Simulation summary

[B3LYP] C6H23N3NiO7Se (No. 2), constrained to the C6H23N3NiO7S lattice: largest atomic spin magnetic moment = 1.669 μB
[DFT (LDA)] VSr2O3 (No. 12): largest atomic spin magnetic moment = 2.171 μB
[DFT-HSE06] A-type europium(III) oxide (No. 164): largest atomic spin magnetic moment = 5.913 μB
[DFT-r2SCAN] RuLiO3 (No. 14) (remark: doubtful): largest atomic spin magnetic moment = 0.605 μB
[HSEsol] nickel orthosilicate (Ni2SiO4) (No. 227): largest atomic spin magnetic moment = 1.702 μB; vs expt.: Ni2SiO4 (Pnma): ordered moment 2.03 μB (for Ni, 2 K, neutron powder diffraction)
[sX-LDA] ordered CrAl0.5In0.5Se3 (No. 8), ferromagnetically ordered: largest atomic spin magnetic moment = 3.661 μB
[DFT-PBEsol] TbNaO2 (No. 12), P2/m atomic arrangement with 50% mixed pairs: largest atomic spin magnetic moment = 5.798 μB, energy relative to the ordered R-3m structure = 0.002 meV atom⁻¹
[WC] MoBaPO6 (No. 149): largest atomic spin magnetic moment = 0.767 μB
[LAK] MnNF (No. 31), at 2 gigapascals: largest atomic spin magnetic moment = 2.609 μB
[AM05] CrLaC2 (No. 38), all spins aligned parallel: largest atomic spin magnetic moment = 1.071 μB
[DFT-PBEsol] Mn2O3 (R-3), -1% biaxial strain in the (0001) plane: largest atomic spin magnetic moment = 4.597 μB, strain energy per atom = 1.871 meV atom⁻¹, mean biaxial stress (tension positive) = -2.538 GPa; vs expt.: unstrained Mn2O3 (Pbca): ordered moment 3.3 μB (for Mn, 2 K, neutron powder diffraction)
[DFT-HSE06] Mn2Ga2S5 (P63/mmc) (remark: not the ground state): largest atomic spin magnetic moment = 4.501 μB